Calculated properties

crystal, space group, system, experiment, theory, remark, result
Co2 Pd1 Pt2, C2/m, -, -, PET-OMat-S (machine-learned potential), -, average volume per atom 13.8 Å³ per atom
Cu1 S4 Zn3, P-43m, +2% uniaxial deformation along [111], -, SevenNet-0 (machine-learned potential), -, E(ε) − E(0) 2.384 meV/atom; uniaxial stress σ (positive in tension) 1.936 GPa
Cl6 Cs1 In1 Zn1, P312, -, -, PBEsol+D3, doubtful, hole effective mass (harmonic mean over directions) 2.865 m_e
filled skutterudite CaFe4Sb12, -, ferromagnetic configuration, -, SCAN, -, density of states N(E) averaged over approximately E_F ± 0.4 eV 0.391 states/eV per atom; DOS spin polarization near E_F -81.54 %; max. atomic spin moment m_s 0.732 Bohr magnetons
CuMoF6, P-3, -, -, WC, -, max. atomic spin moment m_s 2.309 Bohr magnetons
Ti3V3MoNi, R-3, -, -, MACE-MPA-0 (machine-learned potential), -, "C44 30.00 GPa; ν_VRH 0.377; v_L (polycrystal) 4.993 km/s; speed of sound (shear waves, polycrystal) 2.219 km/s; Debye temperature from elastic constants 306.5 K"
C3H6O, P2_1/c, under an applied pressure of 1.5 GPa, -, HSE06+D3(BJ), -, computed smallest valence-to-conduction band gap at the same k-point 5.264 eV; hole effective mass (harmonic mean over directions) 5.027 m_e
Fe1 Mn1 Ni6, P4/mmm, -, -, MEAM (force field), -, average volume per atom 11.3 Å³ per atom
hexagonal palladium silicide, -, "[11-20] axis strained by +1.5%, remaining dimensions unchanged", -, TM, -, density of states N(E) averaged over approximately E_F ± 0.2 eV 0.214 states/eV per atom
Co1 Cu2 In4, R-3m, -, -, SevenNet-0 (machine-learned potential), -, lowest Γ-point phonon frequency excluding acoustic modes (imaginary reported as negative) 15.91 cm⁻¹
Zn4SeTe2S, Cm, +0.8% uniaxial strain along [001], -, DFT-HSE06, -, average volume per atom 25.2 Å³ per atom
Al1 Au1 Se2, I-42d, -, -, DFT (LDA), -, E_form -0.45 eV/atom
Cd5 S5 Se1 Sn1, P3m1, -, -, DFT (LDA), doubtful: it includes the strain energy of another functional's geometry, E_form -0.57 eV/atom
C26H10N4, P-1, under an applied pressure of 2 GPa, -, r²SCAN+D3(BJ), -, computed VBM–CBM gap 0.53 eV
Cd1 Pb6 Sn1 Te8, P2/m, -, -, DFT-r2SCAN, -, E_form -0.46 eV/atom
cubic scandium dodecaboride, -, -, volume 7.80 Å³/atom (diffraction), WC, -, average volume per atom 7.7 Å³ per atom
Ga1 In1 S3, P6_1, "biaxially strained by +2% in the (0001) plane, cell otherwise fixed", -, PET-OMAD-S (machine-learned potential), -, E(ε) − E(0) 3.426 meV/atom; average in-plane stress (tensile positive) 1.087 GPa
marcasite FeS2, Pnnm, -1.2% uniaxial strain along [010], -, PET-OMAD-S+D3(BJ) (machine-learned potential), -, E(ε) − E(0) 2.355 meV/atom; uniaxial stress σ (positive in tension) -5.072 GPa
C5H5Br2N, Pca2_1, under an applied pressure of 6 GPa, -, rVV10, without LO-TO splitting, ω_max(Γ) 3186 cm⁻¹
cubic ZrO2, Fm-3m, -, ZrO2 (phase not stated): formation enthalpy -1097.5 kJ/mol (298 K), DFT-PBEsol, -, E_form -3.52 eV/atom
Mn1 Pd2 Pt1, P4/mmm, -, -, DFT-PBEsol, without LO-TO splitting, ω_max(Γ) 228 cm⁻¹
Na2 P1 Se4 Tl1, I-42m, keeping the Na2TlPS4 lattice, -, DFT-HSE06, -, computed VBM–CBM gap 2.61 eV
ordered CaSi0.25Ge0.75, Cm, -, -, DFT-PBEsol, without LO-TO splitting, ω_max(Γ) 303 cm⁻¹
cubic perovskite potassium niobate, -, -, -, DFT-PBEsol, -, 50th-percentile optical transition energy 5.082 eV